Computed values

Task: estimate the DFT (PBE) result for the F_O defect in NaNbO3 [R3c] (1/18 substitution).
Answer: cell parameter a 5.605 Å, cell length c 13.73 Å, average distance from the dopant site to its nearest neighbor 2.265 Å and volume change per atom -0.261 %

Task: estimate the DFT-LDA result for the (1 0 0) facet of WIrO4 [P-421m] (9.2 Å thick film).
Answer: calculated direct band gap 0.272 eV

Q: What does DFT (PBE) give for the (1 1 0) facet of Ir4ZnAlB4 [C2/m] (8.5 Å thick film)?
A: The near-Fermi-level density of states (DOS, window half-width ≈ 0.2 eV) is 0.552 states/eV per atom.

Q: What does DFT (PBE) give for the (001) surface of monoclinic HfO2 [P21/c] (5.2 Å film)?
A: The valence band maximum below the vacuum level is 7.2 eV.

Q: What does HSE06@PBE give for the (11-20) facet of CdZnSe2 [P3m1] (4.1 Å thick film)?
A: The calculated direct band gap is 3.305 eV.
In experiments on bulk CdZnSe2 (alloy, F-43m), the band gap is 2.1 eV (experimental value quoted from Adachi's 2009 compilation).

Q: What does r2SCAN meta-GGA give for the V_Si^× defect (site 2 of 3) in Sn2GeSi3N8 [Pm] (28-atom simulation cell, with respect to the elemental phases)?
A: The formation energy is 9.7 eV.

Task: estimate the GLLB-SC result for the (10-10) facet of B8 MgTe (18.1 Å thick film).
Answer: calculated band gap 2.8 eV
Experiment gives bulk MgTe (phase not stated) a band gap of 3.6 eV.

Task: estimate the r2SCAN meta-GGA result for the (11-20) surface of AlB2-type YB2 [P6/mmm] (9.8 Å film).
Answer: mean nearest-neighbour distance 2.059 Å, film thickness t from the outermost nuclear positions 8.585 Å and shortest interatomic distance 1.641 Å